DFT results

YScAlN3 (P3m1, No. 156) was studied in B3LYP, where its calculated band gap equals 1.80 eV.
Within DFT-PBE, GaIn2N3 (P3m1, No. 156) (remark: doubtful: the gap is so narrow that the bands may be crossed or inverted) is found to have a calculated smallest direct gap of 0.067 eV.
An atomically thin sheet of GeSb2SeTe3 was studied in DFT-PBE (remark: doubtful), where its ionization potential equals 5.79 eV.
Within revPBE, SrCaTi2O6 (Amm2) is found to have a volume of 12.4 Å³ per atom.
Ru2PtNi (P-6m2, No. 187) was studied in DFT-PBEsol, where its density of states within about 0.2 eV of the Fermi level equals 1.248 states/eV per atom, its Drude plasma energy (mean over directions) equals 5.863 eV, its Drude plasma energy (in the basal plane) equals 6.217 eV, its Drude plasma energy (along c) equals 5.082 eV, its resistivity times mean free path, ρλ (mean over directions) equals 6.494 10⁻¹⁶ Ω m² and its resistivity times mean free path, ρλ (in the basal plane) equals 6.062 10⁻¹⁶ Ω m².
Within AM05, SiSn (Cm) is found to have an energy of formation of 0.13 eV per atom.
VRuNb2O8 (Immm, No. 71) (biaxially strained by +1% in the (001) plane) was studied in DFT-PBEsol (remark: doubtful), where its calculated band gap equals 0.00 eV.
Within GFN1-xTB (tight binding), B4P3N (P-43m, No. 215) is found to have a lowest optical phonon at the zone centre (negative if imaginary) of 302.5 cm⁻¹.
Within DFT-PBE, PbSi5 (P3m1, No. 156) is found to have a density of states within about 0.2 eV of the Fermi level of 0.151 states/eV per atom.
Within DFT-PBEsol, ZrAl3-type Pd3Mg is found to have a calculated band gap of 0.00 eV.
MnFe2Co9 (P4/mmm) was studied in AM05 (remark: doubtful: it includes the strain energy of another functional's geometry), where its energy of formation equals 0.08 eV per atom.
Within DFT-PBE, Cd7S2Se5 (R3m, No. 160) is found to have an energy of formation of -0.62 eV per atom.
Within DFT-PBE, MoP2 (C2/m) (+3% biaxial strain in the (001) plane) is found to have a density of states within about 0.2 eV of the Fermi level of 0.333 states/eV per atom, an energy relative to the unstrained cell of 25.59 meV/atom and a mean in-plane stress, positive in tension of 8.694 GPa.
K2TaNbO6 (R3m, No. 160) (under 4 GPa pressure) was studied in HSE06@PBE, where its calculated band gap equals 3.88 eV. In experiments on KTa0.5Nb0.5O3 (alloy) at ambient pressure, the band gap is 3.6 eV.
InScAl2N4 (Pm, No. 6) was studied in PET-MAD-S 1.6 (machine-learned potential), where its bulk modulus equals 172 GPa.
Mg2CdCaSe4 (Cm, No. 8) (+3% (001) biaxial strain, out-of-plane dimension fixed) was studied in DFT-PBEsol, where its hole mass (harmonic mean over directions) equals 0.713 m_e, its energy relative to the unstrained cell equals 13.82 meV/atom and its mean in-plane stress, positive in tension equals 2.531 GPa.
Within DFT-PBE, HfSiO4 (R-3m, No. 166) (biaxially strained by +1.5% in the (0001) plane) is found to have a mean electron mass of 0.65 electron masses.
Within PET-MAD-S 1.6 (machine-learned potential), Sr4HgCdGe2 (R-3m, No. 166) is found to have a bulk modulus of 34 GPa.
9R Li (R-3m, No. 166) (+2% [0001] uniaxial strain) was studied in MEAM (force field), where its volume equals 21.5 Å³ per atom. When unstrained Li (R-3m) is measured, the volume is 21.06 Å³/atom (20 K, diffraction).
Within DFT-PBE, Cd3SiO (Pm-3m, No. 221) is found to have an elastic constant C11 of 97.02 GPa, an elastic constant C12 of 58.18 GPa and an elastic constant C44 of -3.65 GPa.
CsTiCl3 (P6_3/mmc, No. 194) (-1.5% (0001) biaxial strain, out-of-plane dimension fixed) was studied in vdW-DF-cx (remark: doubtful: the k-mesh, or the interpolation on it, may be too coarse), where its net moment equals 0.23 μB per atom.
Within DFT (LDA), Sn4S3Se5 (Cm, No. 8) (biaxially strained by -4.5% in the (010) plane) is found to have a volume of 22.1 Å³ per atom.
rock-salt CsBr was studied in HSE06@PBE, where its calculated smallest direct gap equals 5.436 eV. As measured, CsBr (Pm-3m) has a band gap of 7.3 eV.
4H-Ag (P63/mmc) (+3% shear strain between [0001] and [11-20]) was studied in PBE+D3(BJ) (remark: doubtful: the differences between the cells may be largely numerical noise or rounding), where its density of states within about 0.2 eV of the Fermi level equals 0.275 states/eV per atom.